DFT results

At the revPBE level, AuCl (space group Fm3̄m) shows a volume of 23 Å³ per atom. According to LDA, BN (space group Fmm2) has a volume of 9 Å³ per atom. Experimentally, BN (F-43m) has a volume of 5.91 Å³/atom (diffraction). At the PBEsol level, Li₄GeO₄ (space group Cmcm) shows a volume of 10 Å³ per atom. Experimentally, Li4GeO4 (Cmcm) has a volume of 9.60 Å³/atom (diffraction). According to PBE+D3(BJ), H₂TaNbS₆ (space group R3) has a volume of 16 Å³ per atom. According to r2SCAN, LaPd₂As₂ (space group I4/mmm) (+3% (001) biaxial strain) has a volume of 20 Å³ per atom. At the MACE-MPA-0 (machine-learned potential) level, AgAuY2O4 (space group P-6m2) shows a volume of 17 Å³ per atom. At the PBE level, BiGaO₃ (space group C2/m) (uniaxially strained by +1.6% along [001]) shows a volume of 14 Å³ per atom. According to PBEsol, Mg₂STe (space group P3m1) (+1% (0001) biaxial strain) has a volume of 28 Å³ per atom. At the PBEsol level, MgH₂ (space group Pa3̄) shows a volume of 9 Å³ per atom. In experiments on MgH2 (P42/mnm), the volume is 10.27 Å³/atom (diffraction). According to PBEsol, 1T-PdTe₂ (+3.6% (0001) biaxial strain) has a volume of 25 Å³ per atom. In the lab, unstrained PdTe2 (P-3m1) shows a volume of 23.90 Å³/atom (113 K, diffraction). At the PET-MAD-S 1.6 (machine-learned potential) level, Mg₃S₂Se (space group P3̄m1) (-2% (112̄0) biaxial strain) shows a volume of 18 Å³ per atom. According to r2SCAN, CuBiBr4 (space group Cmmm) has a volume of 30 Å³ per atom. At the PET-OMAD-S+D3(BJ) (machine-learned potential) level, InGaZnO4 (space group R3m) (+1.5% biaxial strain in the (0001) plane) shows a volume of 12 Å³ per atom. At the Stillinger-Weber (force field) level, wurtzite CdTe (space group P63mc) (at 0.5 GPa) shows a volume of 34 Å³ per atom. As measured, CdTe (F-43m) at ambient pressure has a volume of 34.01 Å³/atom (diffraction). At the PBE level, Ca₂MgPbGe₂ (space group P4̄m2) (-2.4% (110) biaxial strain) shows a volume of 28 Å³ per atom. At the PBE level, ZrHf₃O₈ (space group Cmmm) shows a volume of 13 Å³ per atom. At the PBE level, tetragonal PbTiO3 (space group P4mm) (+2.4% biaxial strain in the (100) plane) shows a volume of 14 Å³ per atom. In experiments on unstrained PbTiO3 (P4mm), the volume is 12.63 Å³/atom (diffraction). At the GFN1-xTB (tight binding) level, SnSi₇ (space group P3m1) shows a volume of 23 Å³ per atom. At the Stillinger-Weber (force field) level, CdZn₃S₂Se₂ (space group P3m1) (-2.4% (0001) biaxial strain) shows a volume of 22 Å³ per atom. At the r2SCAN+rVV10 level, Pb₃SeO₆ (space group Cmcm) (pressurized to 1.5 GPa) shows a volume of 18 Å³ per atom. According to PBE, PdSn₄ (space group Ccce) (-2.25% (100) biaxial strain) has a volume of 24 Å³ per atom. When unstrained PdSn4 (Ccce) is measured, the volume is 23.55 Å³/atom (diffraction). At the MACE-MPA-0 (machine-learned potential) level, Mg₂SiO₄ (space group P3̄m1) (uniaxially strained by +2% along [0001]) shows a volume of 11 Å³ per atom. In the lab, unstrained Mg2SiO4 (Pnma) shows a volume of 10.34 Å³/atom (diffraction). According to PET-OMAD-S (machine-learned potential), TiNi₂AuZn₂ (space group P4mm) (-1.6% (100) biaxial strain) has a volume of 13 Å³ per atom. According to r2SCAN, rutile RuO₂ has a volume of 10 Å³ per atom. Experimentally, RuO2 (P42/mnm) has a volume of 10.45 Å³/atom (diffraction).